Calculated properties

Compound; Symmetry; System; Method; Remark; Result; lab value
ZrTa2Si2; P4/mbm; -; r²SCAN-L; -; average DOS within approximately ±0.2 eV of the Fermi level 0.231 states/eV per atom; -
PbRuO3; P2_1/m; at a pressure of 6 GPa; DFT (LDA); doubtful; orientationally averaged effective hole mass (harmonic average) 0.560 m0; -
BaSrScFeO6; F-43m; -; DFT-PBEsol; "not the ground state; doubtful: the gap is so narrow that the bands may be inverted"; orientationally averaged effective hole mass (harmonic average) 1.183 m0; -
Ti3NbFe2; P4/mmm; -; DFT-PBEsol; -; frequency of the lowest Γ-point optical mode (negative values denote imaginary frequencies) 106.8 1/cm; -
GdSn; Pm-3m; in the LaSn lattice; DFT-PBEsol; -; "average nearest-neighbor distance ⟨d_NN⟩ 3.380 angstrom; average Gd-site bond length (8 nearest neighbors) 3.380 angstrom"; -
BaCoO2; Cmme; (010)-plane biaxial strain: +0.75%; SevenNet-0 (machine-learned potential); -; "ΔE vs. the undeformed cell 0.933 meV/atom; average in-plane stress (tensile positive) 1.258 GPa"; -
C4H15B11Br6Pb; P-1; -; rVV10; -; m_e* 1.02 m0; -
LuScTa2O8; P2; ε_biax = +1.5% in the (100) plane, all other strains zero; DFT-r2SCAN; doubtful; m_e* 2.20 m0; -
La2Ni2O7; Fd-3m; -; DFT-HSE06; -; "lattice parameter a 10.16 angstrom; mass density 6.417 g/cm³; average nearest-neighbor distance ⟨d_NN⟩ 2.010 angstrom"; -
Ba2PH; P4/nmm; in the Ba2AsH lattice; r²SCANh; -; calculated electronic band gap 1.53 eV; -
Ti5Te4; I4/m; uniaxially strained by -2% along [110]; DFT-r2SCAN; -; "unit-cell parameter c 3.775 angstrom; mass density 6.422 g/cm³; average nearest-neighbor distance ⟨d_NN⟩ 2.784 angstrom; shortest center-to-vertex distance in the Te coordination polyhedron 2.770 angstrom; maximum distance from Te to its first-shell neighbors 2.896 angstrom; ⟨ε_⊥⟩ 0.643 %"; unstrained Ti5Te4 (Ti5Te4 type, tI18, I4/m): a = 10.16, c = 3.772 Å
Cd6SnSiNF; F-43m; -; DFT-r2SCAN; -; "mass density 7.056 g/cm³; average nearest-neighbor distance ⟨d_NN⟩ 2.493 angstrom; lattice parameter a 9.299 angstrom; average Cd-site bond length (2 nearest neighbors) 2.325 angstrom"; -
L10 MnNi; P4/mmm; -; DFT-r2SCAN; -; total magnetic moment per atom 0.00 μ_B/atom; -
CoNiCu3; Imm2; -; DFT-r2SCAN; -; average volume per atom 11.2 Å3/atom; -
Cd3WN4; I-42m; -; OFR2; -; calculated minimum direct band gap 1.750 eV; -
C31H27NO; P1; (100)-plane biaxial strain: -1.2%; CHGNet 0.3.0+D3(BJ) (machine-learned potential); -; "ΔE vs. the undeformed cell 0.097 meV/atom; average in-plane stress (tensile positive) -0.121 GPa"; -
Co2Cu7; P-31m; -; DFT-PBEsol; -; average volume per atom 11.1 Å3/atom; -
Pd5Al; Pmmn; -; DFT-r2SCAN; -; average volume per atom 14.6 Å3/atom; -
C7H8Cl2O4; C2; at a pressure of 8 GPa; MACE-MPA-0+D3(BJ) (machine-learned potential); -; average volume per atom 9.2 Å3/atom; C7H8Cl2O4 (C2) at ambient pressure: volume = 11.42 Å³/atom (100 K, diffraction)
Ba2Mg4GaSn3; P-4m2; uniaxial strain ∥ [001]: +1.5%, transverse dimensions constant; v2-sregTM; -; average DOS within approximately ±0.2 eV of the Fermi level 0.375 states/eV per atom; -
SNF; P-42_1c; -; r²SCAN+D3(BJ); doubtful: two programs disagree under rev-vdW-DF2; average volume per atom 14.0 Å3/atom; -
Ruddlesden–Popper Sr3V2O7; I4/mmm; at 1.5 GPa; DFT-r2SCAN; -; dilatation ΔV/V -0.961 %; -
IrCoNi2Al4; I4mm; -; DFT-HSE06; -; average DOS within approximately ±0.2 eV of the Fermi level 0.239 states/eV per atom; -
Pt6GeSi2; Cmcm; -; PET-OMAD-S (machine-learned potential); -; "polycrystalline transverse sound velocity 1.938 km/s; elastic-constant Debye temperature T_D 260.1 K"; -